Computed values

optB88-vdW run on ReTiS₂Te₂ (P6̄m2) finished: volume = 23.0 Å³ per atom
PBEsol run on rock-salt MgS (Fm3̄m) finished: lattice constant a = 5.178 Å, density = 2.696 g/cm³, mean distance to the nearest neighbour = 2.589 Å, shortest distance from Mg to its first shell of neighbours = 2.589 Å, longest distance from Mg to its first shell of neighbours = 2.589 Å [experiment: a = 5.2 Å (298 K, X-ray powder diffraction), density = 2.68 g/cm³ (cubic, 298 K)]
PBE+U run on Ga₅Cu₃Eu₂ (P4̄m2) finished: energy of formation = -0.34 eV per atom
PBE run on Zr₄HfN₅ (I4/m), ε = -1.5% along [001], all other strain components zero finished: density of states within about 0.2 eV of the Fermi level = 0.310 states/eV per atom